Simulation summary

We ran SevenNet-0 (machine-learned potential) on rhombohedral B2NP in R3m, No. 160 and found that its lowest zone-centre optic mode frequency (negative when imaginary) is 264.8 cm^-1.
We ran r2SCAN on rhombohedral InSb3Te6 in R3m, No. 160 and found that its DOS near EF (about ±0.4 eV) is 0.121 states/eV per atom.
We ran r2SCAN on a Mg substitutional in bct In (1 out of 27) and found that its DOS near EF (about ±0.4 eV) is 0.423 states/eV per atom.
We ran LDA on a sheet of Si3H in P-3m1 (2 layers) and found that its calculated smallest direct gap is 1.275 eV.
We ran PBE on triclinic SnGeSi2O8 in P1, No. 1 and found that its CBM effective mass is 0.60 m_0.
When a 2D form of TaHfSe4 is calculated with LDA, the work function is 5.16 eV.
When the (11-20) surface of SrAuBi in P63/mmc (9.8 Å film) is calculated with SevenNet-0 (machine-learned potential), the γ_surf is 0.37 J/m^2.
When a neutral Se-on-Sn antisite (site 2 of 2) in rhombohedral SnSSe in R3m, No. 160 (24 atoms per supercell) is calculated with HSEsol, the calculated widest DOS gap near the Fermi level EF is 1.126 eV and the calculated HOMO-LUMO energy gap ΔEHL is 1.126 eV. Experimentally, SnSSe (alloy, P-3m1) has a band gap of 1.59 eV (nanostructure, diffuse reflectance).
We ran PBE on a neutral Se monovacancy in orthorhombic ZrSSe in Imma, No. 74 (24-atom supercell, referenced to the pure elements) and found that its energy of formation is 2.43 eV.
We ran SCAN on the wurtzite MgTe(10-10) surface in P63mc, No. 186 (15.8 Å thick film) (remark: doubtful: it includes the strain energy of another functional's geometry) and found that its γ_surf is 0.36 J/m^2.
We ran LDA on a neutral Cu monovacancy in hexagonal SnCu3 in P63/mmc, No. 194 (24 atoms per supercell) and found that its DOS near EF (about ±0.4 eV) is 0.284 states/eV per atom.
When rhombohedral Sn2CdZnO6 in R3, No. 146 is calculated with PBEsol, the volumetric mass density is 7.018 g/cm^3, the average nearest-neighbor distance is 2.061 Å, the a is 5.399 Å, the cell parameter along the c axis is 14.37 Å, the average distance between Cd and its 6 nearest neighbours is 2.324 Å and the average distance between Zn and its 6 nearest neighbours is 2.168 Å.
We ran r2SCAN on a (001) slab of Ni3Fe2 (~13 Å slab cut parallel to {110} of the cubic parent structure, with Pt occupying the outermost Ni sites) and found that its calculated energy band gap is 0.00 eV.
We ran PBE on monoclinic AlIn6 in C2/m, No. 12 and found that its DOS near EF (about ±0.2 eV) is 0.456 states/eV per atom.
When hexagonal Cr2AsSb in P-6m2, No. 187 is calculated with PBE, the a is 3.805 Å, the cell parameter along the c axis is 5.864 Å, the volumetric mass density is 6.790 g/cm^3, the average nearest-neighbor distance is 2.615 Å and the shortest nearest-neighbor distance is 2.588 Å.
When the orthorhombic Pd2GeSi(100) surface in Pmn21, No. 31 (7.0 Å thick film) is calculated with WC, the DOS near EF (about ±0.2 eV) is 0.344 states/eV per atom.
When a (110) film of Cs2PtBr6 (about 8 Å thick, with I for the outermost Br) is calculated with WC, the ionization potential is 5.63 eV.
When orthorhombic IrSbS in Pmn21, No. 31 is calculated with LDA, the CBM effective mass is 0.49 m_0.
When a 2D form of rhombohedral Ga2TeSe in R3m, No. 160 (3-layer stack) is calculated with PBE+D3(BJ), the average nearest-neighbor distance is 2.513 Å, the z_max − z_min of the atomic positions is 21.12 Å and the mean interlayer distance is 8.111 Å.
We ran PBEsol on vanadium at the Ti position in tetragonal Au2Ti in I4/mmm, No. 139 (1 out of 9) and found that its a is 3.407 Å, its cell parameter along the c axis is 8.458 Å, its ⟨dNN⟩ (dopant site, 10-fold coordination) is 2.799 Å and its relative change in volume per atom is -0.308 %.
When the orthorhombic Pt2LaGeSi(010) surface in Pmm2, No. 25 (15.1 Å thick film) is calculated with PBE, the DOS near EF (about ±0.2 eV) is 0.504 states/eV per atom.
When a neutral Mo monovacancy (11-fold site) in monoclinic Al8Mo3 in C2/m, No. 12 (33-site supercell, μ_Al at the Al-rich limit) is calculated with r2SCAN+D3(BJ)-ATM, the energy of formation is 1.47 eV.
When a neutral Al monovacancy (site 1 of 5) in monoclinic Al7Cu in P2/m, No. 10 (32 atoms per supercell) is calculated with PBE, the DOS near EF (about ±0.4 eV) is 0.382 states/eV per atom.
When TaVN2 in P-6 is calculated with PBEsol, the cell volume per atom is 10.3 Å³ per atom.
When the (010) surface of Be3ZnSTeSe2 in Cm (7.6 Å film) is calculated with MACE-MPA-0 (machine-learned potential), the γ_surf is 0.42 J/m^2.
We ran PET-OMAD-S (machine-learned potential) on monoclinic In2PAs in Cm, No. 8 and found that its cell volume per atom is 26.8 Å³ per atom.
We ran PBE on a neutral S-on-Se antisite (site 1 of 2) in monoclinic SeS in C2, No. 5 (24-site supercell, μ_S at the S-rich limit) (remark: doubtful: it includes the strain energy of another functional's geometry) and found that its energy of formation is 0.19 eV.
When a neutral Ge monovacancy (site 4 of 5) in trigonal Ge5Si7 in P3m1, No. 156 (36 atoms per supercell) is calculated with PBE0 (remark: doubtful), the total magnetic moment per cell is 0.500 μB and the highest spin magnetic moment among all atomic sites is 0.064 μB.
We ran PBE on rhombohedral AlInO3 in R32, No. 155 and found that its CBM effective mass is 0.25 m_0.
We ran MACE-MPA-0 (machine-learned potential) on cubic Cd4TeSe3 in P-43m, No. 215 and found that its cell volume per atom is 31.8 Å³ per atom.
We ran PBEsol on the (100) surface of Co4Pt2Ni in C2/m (12.7 Å film) and found that its magnetization M is 1.22 Bohr magnetons per atom.
We ran r2SCAN+D3(BJ) on AlGa2N3 in Cmc21 and found that its bulk modulus is 206 GPa.